Crystal	Symmetry	Case	Method	Remark	Result	measured
L10 PdZn	P4/mmm	-	GGA-PBE	-	volume 14 Å³ per atom	volume = 14.06 Å³/atom (diffraction)
CdMnTe2	P312	-	GGA-PBE	not the ground state	net magnetic moment 1.2 μB per atom	-
Mg2WB6	P6/mmm	-	GGA-PBEsol	-	density of states within about 0.4 eV of the Fermi level 0.235 states/eV per atom	-
stannous sulfate (SnSO4)	Pnma	free-standing 2D crystal, 2-layer stack	HSE06@PBE	-	calculated band gap 5.0 eV	-
InAl2PAs2	I-4m2	(100) surface, 8.1 Å film	DFT-LDA	doubtful: it includes the strain energy of another functional's geometry	surface energy 0.8 J/m²	-
MoW2GeSi5	Cm	-	PET-OMAD-S (machine-learned potential)	-	shear modulus (Hill average) 159.4 GPa; Young's modulus (Hill average) 380.0 GPa; highest zone-centre vibration of the computed cell 414.3 cm⁻¹; energy of mixing from W3GeSi5 and Mo3GeSi5 in the Cm structure -0.761 meV/atom	-
GeSiO4(010) surface	P2_1/c	8.7 Å thick film	rigid-ion Morse (force field)	-	surface energy 1.9 J/m²	-
4H-Ag	P63/mmc	(0001) surface, 16.3 Å film	rSCAN	-	work function 4.6 eV	Ag (fcc (A1), Fm-3m): work function = 4.5 eV